Q: What does HSE12s give for PbFCl-type FNdS?
A: The net magnetization is 1.00 μB/atom.

Task: estimate the BEEF-vdW result for carbon on the germanium site (site 2 of 3) in Ge₃Si₇Sn₂ (Pm) (1 of 6 replaced) (remark: doubtful: it includes the strain energy of another functional's geometry).
Answer: ΔE_sub 1.93 eV

Q: What does GGA-PBEsol give for copper gallium diselenide (I4̄2m)?
A: The ΔE_f is -0.33 eV per atom.
In the lab, CuGaSe2 (I-42d) shows a formation enthalpy of -316.6 kJ/mol.

Task: estimate the MACE-MPA-0 (machine-learned potential) result for Al₈Co₄Ir₃Rh (P4/mmm).
Answer: c44 132.1 GPa, maximum zone-centre vibrational frequency of the computational cell 409.3 cm-1, enthalpy of mixing ΔH_mix from the P4/mmm end members RhCoAl₂ and IrCoAl₂ -3.885 meV atom⁻¹, Poisson's ratio (Voigt–Reuss–Hill average) 0.279, v_L (polycrystal) 6.233 km s⁻¹ and transverse acoustic velocity v_T in polycrystalline form 3.451 km s⁻¹

Q: What does GGA-PBEsol give for a neutral carbon monovacancy (next to 6 Ta) in C₆Ta₅W (C2/m) (simulation box of 36 atoms)?
A: The average DOS within approximately ±0.4 eV of the Fermi level is 0.362 states/eV per atom.

Task: estimate the r²SCAN result for chlorine on the selenium site in famatinite-type AsCu₃Se₄ (1 of 16 replaced).
Answer: average DOS within approximately ±0.4 eV of the Fermi level 0.382 states/eV per atom

Q: What does HSE give for the (100) surface of Sr2ZnPAs (P21/m) (14.1 Å film)?
A: The valence band maximum below the vacuum level is 3.36 eV.

Q: What does GGA-PBEsol give for a neutral silver monovacancy (site 1 of 2) in Ag₂BiCl₆Tl (R3) (simulation box of 30 atoms) (remark: doubtful)?
A: The cell spin magnetic moment is 0.349 μ_B and the maximum local spin moment is 0.056 μ_B.

Task: estimate the r2SCAN+rVV10 result for N₅Zr₄ (C2/m).
Answer: cell volume per atom 13.1 Å^3/atom

Task: estimate the r2SCAN+D3(BJ)-ATM result for a neutral mercury monovacancy in BaHgS₄Sn (Ama2) (simulation box of 28 atoms) (remark: doubtful: the moment doesn't fit the electron count, so bands are partly filled on this k-mesh).
Answer: cell spin magnetic moment 1.896 μ_B and maximum local spin moment 0.380 μ_B

Task: estimate the HSE result for titanium on the nickel site in trinickel silicide (Pm3̄m) (1 of 24 replaced).
Answer: ΔE_sub -0.29 eV

Q: What does MACE-MPA-0 (machine-learned potential) give for AgSeTeY (P2/m)?
A: The cell volume per atom is 27.2 Å^3/atom.

Task: estimate the r²SCAN result for the (101̄0) face of Al₃Co₂PdZr₃ (P6̄2m) (t_film = 6.0 Å).
Answer: work function φ 3.59 eV

Q: What does SCAN+rVV10 give for gallium on the boron site in B₂CaO₆Si (R3̄) (doped with 7.14% gallium)?
A: The theoretical max. energy gap near E_F is 6.217 eV and the theoretical HOMO-LUMO gap is 6.217 eV.

Task: estimate the r2SCAN+D3(BJ) result for a neutral sulfur monovacancy (site 4 of 6) in S₆Se₂Sn₃Ti (P3m1) (simulation box of 36 atoms).
Answer: average outward displacement of the defect's nearest neighbors 0.400 angstrom and maximum change in position of a host atom 0.415 angstrom

Task: estimate the rVV10 result for arsenic on the selenium site (site 2 of 4) in Ga₅In₃S₄Se₄ (P3m1) (1 of 12 replaced) (remark: doubtful).
Answer: cell spin magnetic moment 0.122 μ_B and maximum local spin moment 0.045 μ_B

Q: What does PBEsol+DMFT give for V substituting for Al in Co2FeAl (Fm-3m) (12.5% V)?
A: The maximum long-time d-shell magnetic moment in the paramagnetic phase is 2.538 μ_B and the max. instantaneous d moment is 2.750 μ_B.

Task: estimate the r²SCAN result for the (110) surface of CaScZnGa (F-43m) (4.9 Å film).
Answer: average distance from each atom to its closest neighbor 2.785 angstrom, extent of the slab's atomic coordinates along the surface normal 3.646 angstrom and smallest interatomic separation 2.600 angstrom

Task: estimate the mBEEF result for Ge substituting for Sb (site 2 of 3) in Ga5Al2P4Sb3 (Cm) (1 in 9) (remark: doubtful).
Answer: cell spin magnetic moment 0.245 μ_B and maximum local spin moment 0.038 μ_B

Q: What does r2SCAN+D3(BJ)-ATM give for neutral hydrogen in an interstitial position in CuIO₆Sr (P312) (27-atom simulation cell, with respect to the elemental phases)?
A: The formation enthalpy is -0.78 eV.

Task: estimate the HSE result for a neutral In vacancy in Ti2InGa (P4/mmm) (32-atom cell).
Answer: average DOS within approximately ±0.4 eV of the Fermi level 0.541 states/eV per atom

Q: What does r2SCAN+SOC give for a neutral gallium monovacancy (5-fold site) in AuCu₄Ga₃Y₂ (P4̄m2) (simulation box of 30 atoms)?
A: The average DOS within approximately ±0.4 eV of the Fermi level is 0.501 states/eV per atom.

Q: What does HSE give for the (111) surface of Pd3Ag (Pm-3m) (9.0 Å film)?
A: The theoretical energy gap is 0.00 eV.

Q: What does HISS give for the (101̄1) face of CoIr (P3̄m1) (t_film = 8.8 Å) (remark: doubtful: it includes the strain energy of another functional's geometry)?
A: The surface energy per unit area is 2.77 J/m².

Task: estimate the DFT-LDA result for a nanosheet of H₂S₂Sr (P3̄m1) (2 ML).
Answer: theoretical energy gap 3.52 eV

Task: estimate the r²SCAN result for tellurium on the selenium site (site 2 of 2) in IrLa₄SSe₂ (P2/m) (1 of 8 replaced).
Answer: unit-cell parameter a 7.501 angstrom, b 4.206 angstrom, lattice parameter c 7.595 angstrom, ⟨d⟩ from the doped site to its 6 NNs 3.295 angstrom and change in cell volume per atom 1.255 %

Task: estimate the HSE result for the (11-20) surface of SrAuAs (P-6m2) (4.4 Å film).
Answer: theoretical smallest valence-to-conduction band gap at the same k-point 0.579 eV

Task: estimate the HSE result for Al substituting for In in In4GaP5 (I-4) (25% Al).
Answer: unit-cell parameter a 9.043 angstrom, lattice parameter c 5.727 angstrom, ⟨d⟩ from the doped site to its 4 NNs 2.379 angstrom and change in cell volume per atom -4.547 %

Q: What does GGA-PBEsol give for CoMnNi₂ (P4/mmm)?
A: The average DOS within approximately ±0.4 eV of the Fermi level is 1.354 states/eV per atom, the electron spin polarization in an energy window around E_F is 20.19 % and the maximum local spin moment is 2.586 μ_B.

Q: What does HSE give for KNaZnO2 (C2/c)?
A: The cell volume per atom is 15.1 Å^3/atom.
In experiments on KNaZnO2 (P21/c), the volume is 15.13 Å³/atom (diffraction).

Task: estimate the r²SCAN result for the (001) face of tin dioxide (Pnma) (t_film = 5.6 Å).
Answer: E_vac − E_CBM 6.24 eV
Experiment gives SnO2 (rutile, P42/mnm) an electron affinity of 4.5 eV (approximate, from conduction band minimum versus vacuum).

Q: What does MS0 give for a neutral aluminum-on-indium antisite (site 2 of 4) in Al₂AsIn₂N₃ (Pm) (simulation box of 32 atoms)?
A: The average DOS within approximately ±0.4 eV of the Fermi level is 0.109 states/eV per atom.